How well do first-principles methods describe LaZn3P3 (P63/mmc)?

Band gap: calculated: GGA-PBE 0.26 eV; GW (G0W0 from r²SCAN) 0.53 eV; r²SCAN 0.37 eV; r²SCAN+rVV10 0.32 eV; HSE 0.61 eV | measured: 0.4 eV (hexagonal ScAl3C3-type, powder, UV-Vis diffuse reflectance)